{"formula": "cubic Pt7Pd", "sg": "Fm-3m", "case": "at a pressure of 12 GPa", "xc": "revTPSS", "N(E) within ~0.2 eV of EF [states/eV per atom]": 1.759}
{"formula": "triclinic Cs2CdPbO4", "sg": "P1", "xc": "r²SCAN", "calculated Eg [eV]": 1.1}
{"formula": "Sc2Zn3Si", "sg": "Fmmm", "xc": "r2SCAN+SOC", "N(E) within ~0.4 eV of EF [states/eV per atom]": 0.511}
{"formula": "orthorhombic Ti6CdSn", "sg": "Pmm2", "xc": "r²SCAN", "N(E) within ~0.2 eV of EF [states/eV per atom]": 0.844}
{"formula": "tetragonal RhCo4Ga5", "sg": "P4/mmm", "case": "uniaxial strain ∥ [001]: +0.5%", "xc": "SevenNet-l3i5 (machine-learned potential)", "average volume per atom [A^3/atom]": 12}
{"formula": "InAlB2N4", "sg": "I-42m", "xc": "TASK", "electron effective mass m* [m₀]": 0.35}
{"formula": "triclinic AgCuIn2S4", "sg": "P1", "xc": "MACE-MPA-0 (machine-learned potential)", "formation energy [eV atom⁻¹]": -0.4}
{"formula": "tetragonal ordered RbTa0.25Nb0.75N2", "sg": "P-4", "xc": "HSE", "strong optical absorption onset E_onset at 10 μm⁻¹ [eV]": 3.215, "reflectance (589 nm) [%]": 19.34, "index of refraction at 589 nm": 2.570, "absorption index k at 589 nm": 0.000, "index of refraction at 193 nm": 2.165, "absorption index k at 193 nm": 0.766}
{"formula": "orthorhombic BaCu3O4", "sg": "Cmmm", "case": "under uniaxial strain of +2.25% in the [001] direction, other dimensions fixed", "xc": "r²SCAN", "mean nearest-neighbor separation [angstrom]": 2.037, "shortest Ba nearest-neighbour distance [angstrom]": 2.837, "longest Ba bond length in the first coordination shell [angstrom]": 2.837}
{"formula": "cubic HfIr3", "sg": "Pm-3m", "xc": "r²SCAN", "bulk modulus K [GPa]": 300, "measured": "bulk modulus 297.9 GPa (sound velocity)"}
{"formula": "hexagonal Co4PtNi", "sg": "P-6m2", "xc": "MACE-MPA-0 (machine-learned potential)", "Hill shear modulus [GPa]": 93.83, "Hill Young's modulus EH [GPa]": 243.9, "elastic stiffness constant C11 [GPa]": 356.5, "elastic stiffness constant C12 [GPa]": 152.0, "elastic stiffness constant C13 [GPa]": 113.3, "elastic stiffness constant C33 [GPa]": 356.8}
{"formula": "Ti3Zr2SSe9", "sg": "P3m1", "xc": "r2SCAN+D3(BJ)", "average volume per atom [A^3/atom]": 23}